DFT results

- InAl7P2As6 (space group Pm), neutral antisite As on the P sublattice (As_P) (next to 4 Al), supercell size: 32 atoms: r2SCAN+D4 calculated widest band gap in the vicinity of the Fermi level 1.747 eV, calculated energy gap between occupied and unoccupied states 1.747 eV
- triclinic Sr2MgMoO6: HISS calculated widest band gap in the vicinity of the Fermi level 4.208 eV, calculated energy gap between occupied and unoccupied states 4.208 eV; vs lab value: optical gap = 2.7 eV (at room temperature, from the onset of optical absorption)
- Y2MnS4 (space group I41/amd): HSE06 calculated widest band gap in the vicinity of the Fermi level 2.186 eV, calculated energy gap between occupied and unoccupied states 2.186 eV, largest single-site spin moment (m_max) 4.547 μ_B
- ordered ZnSe0.25Te0.75 (space group P3m1), neutral antisite Te on the Se sublattice (Te_Se), supercell size: 32 atoms: HSE06 calculated widest band gap in the vicinity of the Fermi level 1.776 eV, calculated energy gap between occupied and unoccupied states 1.776 eV
- KScSe2 (space group R-3m): HSE06 calculated widest band gap in the vicinity of the Fermi level 2.324 eV, calculated energy gap between occupied and unoccupied states 2.324 eV
- In4Ga3Sb7 (space group Imm2), substitutional Al on the In site (Al_In) (site 1 of 4), sublattice concentration 1/8: HSE06 calculated widest band gap in the vicinity of the Fermi level 0.462 eV, calculated energy gap between occupied and unoccupied states 0.462 eV
- Li3NbO4 (space group P2/c), substitutional Pb on the Li site (Pb_Li) (site 2 of 3), sublattice concentration 1/12: r2SCAN (remark: doubtful) calculated widest band gap in the vicinity of the Fermi level 1.034 eV
- YAgHfS4 (space group Imma), neutral vacancy on the Y sublattice (V_Y), supercell size: 28 atoms: r2SCAN (remark: doubtful: the moment doesn't fit the electron count, so bands are partly filled on this k-mesh) calculated widest band gap in the vicinity of the Fermi level 1.136 eV, calculated energy gap between occupied and unoccupied states 0.000 eV
- YCuS2 (space group P212121), substitutional P on the S site (P_S) (site 1 of 2), sublattice concentration 1/16: r2SCAN+D3(BJ) calculated widest band gap in the vicinity of the Fermi level 1.174 eV, calculated energy gap between occupied and unoccupied states 0.000 eV
- MgCd2Zn2Se5 (space group R3m): PBEsol calculated widest band gap in the vicinity of the Fermi level 0.785 eV, calculated energy gap between occupied and unoccupied states 0.785 eV
- Pb4CdTe5 (space group C2/m), substitutional Sn on the Pb site (Sn_Pb) (site 2 of 2), sublattice concentration 1/12: r2SCAN calculated widest band gap in the vicinity of the Fermi level 0.645 eV, calculated energy gap between occupied and unoccupied states 0.645 eV
- NbSe2I2, two-dimensional crystal: HSE12 calculated widest band gap in the vicinity of the Fermi level 2.374 eV, calculated energy gap between occupied and unoccupied states 2.374 eV
- fergusonite LaNbO4 (space group C2/c): GW (G0W0 from HSE06) (remark: doubtful: this method may have relaxed the cell to another structure than the given one) calculated widest band gap in the vicinity of the Fermi level 6.346 eV, calculated energy gap between occupied and unoccupied states 6.346 eV; vs lab value: band gap = 4.35 eV (monoclinic fergusonite, powder, UV-vis diffuse reflectance)
- Mg2Cd5ZnS8 (space group Cm), neutral S vacancy (site 6 of 8), 32-atom cell: HSE06 calculated widest band gap in the vicinity of the Fermi level 2.412 eV, calculated energy gap between occupied and unoccupied states 2.412 eV
- ordered Cd0.75Zn0.25Te (space group Pm), neutral vacancy on the Cd sublattice (V_Cd) (site 3 of 3), supercell size: 32 atoms: SCAN0 calculated widest band gap in the vicinity of the Fermi level 1.438 eV
- ordered SnS1.2Se0.8 (space group Cm): LDA calculated widest band gap in the vicinity of the Fermi level 0.496 eV, calculated energy gap between occupied and unoccupied states 0.496 eV; vs lab value: SnS1.2Se0.8 (alloy, P-3m1): band gap = 1.71 eV (300 K, piezoreflectance)
- rhombohedral BiAlO3, substitutional Sb on the Bi site (Sb_Bi), Sb doping level: 7.14%: mBJ calculated widest band gap in the vicinity of the Fermi level 3.860 eV, calculated energy gap between occupied and unoccupied states 3.860 eV
- Pb3Sn3S4Se2 (space group P3m1): B1WC calculated widest band gap in the vicinity of the Fermi level 0.656 eV, calculated energy gap between occupied and unoccupied states 0.656 eV
- Bi5SbTe9 (space group P3m1), substitutional Zr on the Bi site (Zr_Bi) (site 4 of 5), sublattice concentration 1/15: HSE06+D3(BJ) calculated widest band gap in the vicinity of the Fermi level 0.738 eV, calculated energy gap between occupied and unoccupied states 0.000 eV, total magnetic moment per cell 1 μ_B, largest single-site spin moment (m_max) 0.218 μ_B
- CaGa4O7 (space group C2/c), Rh substituting for Ga (site 2 of 2), 1 in 8: GW (G0W0 from r2SCAN) (remark: doubtful) calculated widest band gap in the vicinity of the Fermi level 2.626 eV
- RbPS3 (space group Immm), neutral vacancy on the P sublattice (V_P), supercell size: 40 atoms: DD-r2SCANH (remark: doubtful) calculated widest band gap in the vicinity of the Fermi level 2.469 eV
- Lu2ScAlO6 (space group C2/m), neutral antisite Lu on the Al sublattice (Lu_Al), supercell size: 40 atoms: HSE06 calculated widest band gap in the vicinity of the Fermi level 5.249 eV, calculated energy gap between occupied and unoccupied states 5.249 eV
- Zn6SeTe5 (space group Cm), neutral antisite Se on the Te sublattice (Se_Te) (site 4 of 5), supercell size: 36 atoms: LC-ωPBE calculated widest band gap in the vicinity of the Fermi level 6.542 eV, calculated energy gap between occupied and unoccupied states 6.542 eV
- Ga3TeSeS, substitutional Al on the Ga site (Al_Ga) (next to 1 Ga and 3 Se) in a sheet, sublattice concentration 1/18: HISS+SOC calculated widest band gap in the vicinity of the Fermi level 2.510 eV, calculated energy gap between occupied and unoccupied states 2.510 eV
- GaAl5N4P2 (space group Cm): r2SCAN calculated widest band gap in the vicinity of the Fermi level 0.687 eV, calculated energy gap between occupied and unoccupied states 0.687 eV
- Ga6P5Sb (space group Cm), substitutional In on the Ga site (In_Ga) (site 1 of 4), sublattice concentration 1/18: LDA calculated widest band gap in the vicinity of the Fermi level 0.451 eV, calculated energy gap between occupied and unoccupied states 0.451 eV
- Hf2PtSe4Te2, two-dimensional crystal: HSE06 calculated widest band gap in the vicinity of the Fermi level 0.795 eV, calculated energy gap between occupied and unoccupied states 0.795 eV
- Mg2VO3 (space group C2/m), neutral antisite Mg on the vanadium sublattice (Mg_V), supercell size: 48 atoms: mTASK (remark: doubtful: the run may have ended in a false, metastable or unconverged electronic or spin state) calculated widest band gap in the vicinity of the Fermi level 0.985 eV, calculated energy gap between occupied and unoccupied states 0.661 eV
- ZnAl2O4 spinel (space group Fd-3m), Ca substituting for Zn, 1 in 8: HSE06 calculated widest band gap in the vicinity of the Fermi level 6.009 eV, calculated energy gap between occupied and unoccupied states 6.009 eV
- KNa2LaCl6 (space group R3), substitutional Li on the Na site (Li_Na) (site 1 of 2), sublattice concentration 1/6: HSE06 calculated widest band gap in the vicinity of the Fermi level 6.753 eV, calculated energy gap between occupied and unoccupied states 6.753 eV
- Zn4STe3 (space group R3m), neutral Zn-on-Te antisite (site 3 of 3), 32-atom cell: HSE06 (remark: doubtful) calculated widest band gap in the vicinity of the Fermi level 0.672 eV
- Bi2Sb2SeTe5 (space group Cm): PBE0@PBE calculated widest band gap in the vicinity of the Fermi level 1.025 eV, calculated energy gap between occupied and unoccupied states 1.025 eV